First-principles data

Crystal & Space group & Case & Theory & Remark & Result & lab value \\
\hline
willemite-II Si$_3$N$_4$ & - & neutral nitrogen-site vacancy, 28 atoms per supercell & GGA-PBEsol & - & calculated widest gap near the Fermi level 1.844 eV; calculated gap between filled and empty levels 0.000 eV & undoped Si3N4 (amorphous): band gap 5.0 eV (stoichiometric) \\
pyrite-type SnO$_2$ & Pa-3 & (001) surface plane, d$_{slab}$ = 10.2 Å & HSE03 & - & ionization potential 8.24 eV & SnO2 (P42/mnm): ionisation energy 8.6 eV \\
Bi2Te3 & R-3m & sheet, 1 layer & PBE0@PBE & - & calculated band gap 2.16 eV & Bi2Te3 (rhombohedral tetradymite, R-3m): band gap 0.14 eV (film, 10 layers, 300 K, ARPES) \\
Ge2Sb2Te5 & Cm & (010) surface, 12.0 Å film & GGA-PBEsol & - & electron affinity 4.19 eV & - \\
MgZnSnGeO6 & R3 & - & GGA-PBEsol & - & calculated band gap 2.35 eV & - \\
PdNi2 & I4/mmm & (101) surface, 10.3 Å film & DFT-LDA & - & work function 4.75 eV & - \\
NbW$_2$MoS$_8$ & P3m1 & bismuth-for-tungsten substitution (site 1 of 2), sublattice concentration 1/6 & vdW-DF-C09 & doubtful: it includes the strain energy of another functional's geometry & substitution energy 5.55 eV & - \\
Sc$_3$Ga$_5$BAl$_3$N$_{12}$ & P31m & - & GGA-PBEsol & - & formation energy -1.02 eV/atom & - \\
TaNbW2Se8 & Pmm2 & neutral Se vacancy (site 4 of 4), 24-atom cell & DFT-LDA & doubtful & density of states within about 0.4 eV of the Fermi level 0.454 states/eV per atom & - \\
PbZnO$_2$ & P4/nmm & aluminum-for-zinc substitution, with 12.5% aluminum and +2% equibiaxial strain parallel to (001) in the ordered crystal's frame & GGA-PBEsol & - & lattice constant a 4.060 Å; lattice constant c 8.787 Å; mean distance from the doped site to its 4 nearest neighbours 1.860 Å; change in volume per atom 0.554 % & - \\
GdRuPdSi$_2$ & I-4m2 & - & SevenNet-l3i5 (machine-learned potential) & - & elastic constant C44 46.58 GPa & - \\
TaWS$_2$Se$_2$ & P-6m2 & bismuth-for-selenium substitution, sublattice concentration 1/8 & r2SCAN+D3(BJ) & doubtful & density of states within about 0.4 eV of the Fermi level 0.432 states/eV per atom & - \\
MnP-type ZrTe & - & - & GGA-PBEsol & - & density of states within about 0.2 eV of the Fermi level 0.418 states/eV per atom & - \\
Cs3RbH4 & Pm-3m & - & GGA-PBEsol & - & bulk modulus 11 GPa & - \\
Heusler LiPd$_2$Ge & Fm-3m & (110) surface plane, d$_{slab}$ = 6.4 Å & r²SCAN & - & surface energy 0.93 J/m2 & - \\
TaMoSe$_2$Te$_2$ & P-6m2 & phosphorus-for-selenium substitution, 25% P-doped & GGA-PBE & doubtful: the cells may differ in a second way, such as a distortion that only some of them made, so their differences needn't come from the stated change & density of states within about 0.4 eV of the Fermi level 0.507 states/eV per atom & - \\